First-principles data

Task: estimate the r²SCAN+rVV10 result for Nb$_2$CTeSe (P321).
Answer: cell volume per atom 19.1 A^3/atom

Q: What does r²SCAN+rVV10 give for MgAl2SnSb4 (I-4)?
A: The cell volume per atom is 31.6 A^3/atom.

Task: estimate the r2SCAN result for MgAl$_2$HfN$_4$ (R$\bar{3}$m).
Answer: cell volume per atom 11.0 A^3/atom

Q: What does HSE06+D3 give for Bi$_3$Ga$_2$IrO$_9$ (P$\bar{1}$)?
A: The cell volume per atom is 14.1 A^3/atom.

Q: What does r2SCAN give for corundum-type Mg$_4$Nb$_2$O$_9$?
A: The cell volume per atom is 10.7 A^3/atom.
Experimentally, Mg4Nb2O9 (P-3c1) has a volume of 10.79 Å³/atom (diffraction).

Task: estimate the r²SCAN+rVV10 result for Sb$_4$TeSe$_5$ (P2/m).
Answer: cell volume per atom 28.1 A^3/atom

Q: What does r2SCAN give for NaMoNi$_4$Cu$_2$ (I$\bar{4}$m2)?
A: The cell volume per atom is 14.6 A^3/atom.

Task: estimate the r2SCAN result for ScHf$_2$Pb$_2$N$_2$ (P2/m).
Answer: cell volume per atom 18.6 A^3/atom